orthorhombic perovskite lanthanum vanadite, chlorine on the oxygen site (5-fold site), 1 in every 24 substituted / HSE06 (remark: not the ground state) / computed widest gap in the density of states around EF: 1.637 eV / computed occupied-unoccupied gap: 1.637 eV / total spin moment per cell: 17 μB / largest atomic spin magnetic moment: 2.136 μB [experimental value: undoped LaVO3 (perovskite, Pnma): optical gap = 1.0 eV (approximate value)]
ZrTiGe2O8 (P2), neutral Ge vacancy (site 2 of 2), 24-atom cell / HSE06 / computed widest gap in the density of states around EF: 1.720 eV / computed occupied-unoccupied gap: 0.000 eV / total spin moment per cell: 4 μB / largest atomic spin magnetic moment: 0.689 μB
rhombohedral MgZn2WO6 (R3), indium on the zinc site (3-fold site), 1 in every 8 substituted / HSE06 / computed widest gap in the density of states around EF: 3.460 eV / total spin moment per cell: 1 μB / largest atomic spin magnetic moment: 0.171 μB
orthorhombic red lead (Pbam), scandium on the lead site (site 2 of 2), 1 in every 12 substituted / HSE06 / computed widest gap in the density of states around EF: 1.423 eV / computed occupied-unoccupied gap: 0.000 eV [experimental value: undoped Pb3O4 (red lead, P42/mbc): band gap = 2.25 eV]
trigonal W3MoS7Te (P3m1), chlorine on the sulfur site (site 2 of 7), 1 in every 28 substituted / rVV10 / computed widest gap in the density of states around EF: 0.241 eV / computed occupied-unoccupied gap: 0.000 eV
hexagonal magnesium boron nitride (P6_3/mmc), arsenic on the boron site, 1 in every 8 substituted / CAM-B3LYP / computed widest gap in the density of states around EF: 5.066 eV / computed occupied-unoccupied gap: 5.066 eV
hexagonal Na3Ca3AlSb4 (P6_3mc) / LDA / computed widest gap in the density of states around EF: 0.479 eV / computed occupied-unoccupied gap: 0.479 eV
monoclinic Sb4O5Br2 (P2_1/c), neutral missing antimony atom (3-fold site), 44-site supercell / HSE06 / computed widest gap in the density of states around EF: 1.388 eV / computed occupied-unoccupied gap: 0.759 eV / total spin moment per cell: 1 μB / largest atomic spin magnetic moment: 0.188 μB [experimental value: undoped Sb4O5Br2 (P21/c): band gap = 3.4 eV (powder, UV-vis absorption edge)]